Calculated properties

We ran r2SCAN meta-GGA on La3Rh6Sb5 [Pmmn] and found that its bulk modulus is 106 GPa.
When TlCuO [Pnma] is calculated with r2SCAN+U, the bulk modulus is 21 GPa.
When ScZr5Be2B10 [C2/m] is calculated with r2SCAN meta-GGA, the bulk modulus is 211 GPa.
We ran r2SCAN meta-GGA on Nb4C3N [R-3m] and found that its bulk modulus is 307 GPa.
When tetragonal CrB is calculated with DFT (PBEsol), the bulk modulus is 323 GPa. In experiments on CrB (Cmcm), the bulk modulus is 269 GPa (powder, X-ray diffraction under hydrostatic compression).
When Ga5P3Se3 [Pc] is calculated with r2SCAN+rVV10, the bulk modulus is 62 GPa.
When Nb2VGe2 [P4/mbm] is calculated with r2SCAN meta-GGA, the bulk modulus is 173 GPa.
We ran r2SCAN meta-GGA on SrTc2Ge2 [Imma] and found that its bulk modulus is 92 GPa.